PET-OMAD-S (machine-learned potential) run on Sc2PdAg in Fm-3m finished: volume = 18.3 Å³/atom
LDA+SOC run on β-mercury(II) sulfide in F-43m, No. 216, biaxially strained by +2% in the (001) plane finished: volume = 24.4 Å³/atom; vs observed: unstrained HgS (F-43m): volume = 25.05 Å³/atom (diffraction)
mBEEF run on Mg2GaBiO6 in R3, No. 146 (remark: doubtful: the cell isn't fully relaxed) finished: volume = 11.0 Å³/atom
r2SCAN meta-GGA run on Ti2Al5 in C2/m finished: volume = 15.9 Å³/atom
DFT (PBEsol) run on Y3InCu4O8 in R-3m, No. 166 finished: volume = 14.8 Å³/atom
mBEEF run on MgCdZn2S4 in P-42m, No. 111, biaxially strained by -2% in the (001) plane finished: volume = 21.7 Å³/atom
GFN1-xTB (tight binding) run on Be3ZnSe4 in P-43m, at 10 GPa finished: volume = 16.8 Å³/atom
PET-OMat-S (machine-learned potential) run on Ag3Sb in Pmmn, +0.75% biaxial strain in the (010) plane finished: volume = 19.9 Å³/atom; vs observed: unstrained Ag3Sb (Pmmn): volume = 19.03 Å³/atom (diffraction)
DFT (PBEsol) run on Sr2BaPbTe4 in P2/m finished: volume = 37.0 Å³/atom
HSE06 hybrid DFT run on wurtzite InAs in P63mc, +0.8% uniaxial strain along [0001] finished: volume = 28.5 Å³/atom; vs observed: unstrained InAs (F-43m): volume = 27.79 Å³/atom (diffraction)
HSE06 hybrid DFT run on Zr2InC in Cm, No. 8 finished: volume = 18.2 Å³/atom
r2SCAN meta-GGA run on Y2HfP3 in P-3m1, No. 164 finished: volume = 20.9 Å³/atom
TPSS run on Al4AsSb3 in Pmm2, No. 25 finished: volume = 28.1 Å³/atom
optPBE-vdW run on LaPdGeN in P4/nmm, No. 129 finished: volume = 18.0 Å³/atom
DFT-LDA run on Ca5Ag in P4/mmm, No. 123 finished: volume = 33.7 Å³/atom
r2SCAN+D3(BJ) run on ZrAs2O6F2 in P-3m1, No. 164, 4 GPa finished: volume = 12.4 Å³/atom
HSE06 hybrid DFT run on Zr3SnO in Pm-3m, No. 221 finished: volume = 18.0 Å³/atom
PET-MAD-S 1.6+D3(BJ) (machine-learned potential) run on RbK4AuP2 in R-3m, No. 166 finished: volume = 29.5 Å³/atom
r2SCAN meta-GGA run on In5GaSb6 in P3m1, No. 156 finished: volume = 34.2 Å³/atom
HSE06 hybrid DFT run on AgCuHgSnS4 in I-4, No. 82, biaxially strained by +1.5% in the (100) plane finished: volume = 23.4 Å³/atom
PET-OMAD-S (machine-learned potential) run on LaCuS2 in P3m1, at 2 GPa finished: volume = 21.0 Å³/atom; vs observed: LaCuS2 (P21/c) at ambient pressure: volume = 20.86 Å³/atom (diffraction)
DFT-LDA run on As2OS2 in Cmc21, No. 36 (remark: doubtful: it relaxed to a cell whose proportions differ from the given one's by over 8%) finished: volume = 17.5 Å³/atom
DFT (PBEsol) run on Zn2VN3 in Cmc21, No. 36 finished: volume = 11.3 Å³/atom
GAM run on VCrB2 in Amm2, No. 38, 5 GPa finished: volume = 8.2 Å³/atom
DFT (PBEsol) run on CuAgB2S4 in I-4, No. 82, biaxially strained by +1.2% in the (100) plane finished: volume = 14.9 Å³/atom
SG4 run on Pb3Hg5S6Se2 in P3m1, No. 156 finished: volume = 29.2 Å³/atom
DFT (PBEsol) run on Al2NP in Pmc21, No. 26, -1.5% [010] uniaxial strain finished: volume = 14.6 Å³/atom
PET-OMat-S (machine-learned potential) run on Nb6CN5 in P-6m2, No. 187 finished: volume = 11.2 Å³/atom
PET-OMat-S (machine-learned potential) run on SrMgScPt2 in I-4m2, No. 119 finished: volume = 22.8 Å³/atom
DFT (PBEsol) run on GaAlN2 in R3m, No. 160, biaxially strained by -1% in the (0001) plane finished: volume = 10.7 Å³/atom
optB88-vdW run on Cs2MgC2O6 in R-3m, No. 166 (remark: doubtful: it relaxed to a cell whose proportions differ from the given one's by over 8%) finished: volume = 15.0 Å³/atom
WC run on Nb2IrCu in P4/mmm, No. 123 finished: volume = 15.2 Å³/atom